First-principles data

hexagonal S₂Si (P6₃22) | HSE06 | computed band gap 2.47 eV
tetragonal SeSn (I4/m), at 1 GPa | HSE06 | volume per atom 32.1 A^3/atom [observed: SeSn (Fm-3m) at ambient pressure: volume 27.27 Å³/atom (diffraction)]
triclinic O₁₁Ta₂Y₄ (P-1) | PBEsol (remark: doubtful: the cell isn't fully relaxed) | volume per atom 12.4 A^3/atom
WZn7 (I4/mmm), on the lattice of WNi7 | PBEsol | avg. NN distance r_NN 2.425 Å | average nearest-neighbor distance at the 12-coordinate Zn site 2.488 Å
tetragonal NiPtRh₄Zn₆ (I4/mmm) | r2SCAN | theoretical density 11.05 g cm⁻³ | avg. NN distance r_NN 2.573 Å | lattice constant a 4.226 Å | unit-cell edge length c 17.80 Å | average nearest-neighbor distance at the 8-coordinate Pt site 2.583 Å
Lu2CCl2 (R-3m), -2% uniaxial strain along [1-100] | r2SCAN+D3(BJ) | lattice constant a 3.537 Å | unit-cell edge length c 27.17 Å | theoretical density 7.238 g cm⁻³ | avg. NN distance r_NN 2.517 Å | shortest C–neighbor distance in the first coordination shell 2.406 Å | maximum distance from C to its first-shell neighbors 2.442 Å [observed: unstrained Lu2CCl2 (3R, R-3m): a = 3.602, c = 27.16 Å]
rhombohedral CCuMn₂ (R-3m), lattice fixed to that of Mn₂ZnC | AM05 | density of states N(E) averaged over approximately E_F ± 0.2 eV 0.584 states/eV per atom | average Fermi velocity 2.774 10⁵ m/s | spin polarisation in the vicinity of the Fermi level -13.24 % | largest single-site spin moment (m_max) 2.494 μ_B
MgIn2N (P63/mmc) | r2SCAN | formation energy 0.07 eV/atom
trigonal ordered Hf₀.₅Zr₀.₅SiC₂ (P3m1) | PBEsol | formation energy -0.07 eV/atom
trigonal GeMn₂Rh₃ (P-3m1) | PBEsol (remark: without LO-TO splitting) | ω_max(Γ) 263 cm^-1
rhombohedral FeO₃Ti (R-3c) | SOGGA (remark: not the ground state) | volume per atom 10.1 A^3/atom [observed: FeO3Ti (R-3): volume 10.53 Å³/atom (diffraction)]
tetragonal La₂NP (P4/nmm) | PBEsol (remark: without LO-TO splitting) | ω_max(Γ) 537 cm^-1
rhombohedral BInZr₂ (R-3m) | r2SCAN | volume per atom 19.7 A^3/atom
ZnInAsS (R3m) | PET-MAD-S 1.6 (machine-learned potential) | formation energy -0.59 eV/atom
trigonal ordered Cd₀.₇₅Mg₀.₂₅S₀.₂₅Se₀.₇₅ (P3m1) | r2SCAN | frequency of the lowest Γ-point optical mode (negative values denote imaginary frequencies) 29.42 cm^-1
cubic LaLi₅ (F-43m) | PET-OMAD-S (machine-learned potential) | frequency of the lowest Γ-point optical mode (negative values denote imaginary frequencies) 111.9 cm^-1
Mg2CdZn4O7 (R3m), -3% uniaxial strain along [0001] | PBEsol | volume per atom 12.3 A^3/atom
monoclinic ordered MnClBr₀.₅I₀.₅ (Cm), parallel spins | B3PW91 | largest single-site spin moment (m_max) 4.562 μ_B
monoclinic ordered Hf₂Te₂.₅S₀.₅ (C2/m) | BEEF-vdW | density of states N(E) averaged over approximately E_F ± 0.2 eV 0.332 states/eV per atom
SrCu2GeSe4 (I-42m) | PBEsol | frequency of the lowest Γ-point optical mode (negative values denote imaginary frequencies) 26.71 cm^-1
Co6Ru (C2/m) | MACE-MPA-0 (machine-learned potential) | frequency of the lowest Γ-point optical mode (negative values denote imaginary frequencies) 115.1 cm^-1
MoRu2Ni (P4/mmm) | HSE12 | density of states N(E) averaged over approximately E_F ± 0.2 eV 0.315 states/eV per atom | average Fermi velocity 8.494 10⁵ m/s
orthorhombic ordered Cu₂ZnSi₀.₅Ge₀.₅Se₂Te₂ (Amm2) | PBEsol | volume per atom 23.7 A^3/atom
tetragonal Br₅ClHfRb₂ (I4mm) | HSE06 | computed band gap 4.42 eV